Benchmark for C2H7N4SBr (P-1)

### Volume
| source | value | notes |
|---|---|---|
| expt. | 11.47 Å³/atom | 295 K, diffraction |
| r2SCAN+rVV10 | 10.84 Å³/atom | calculated |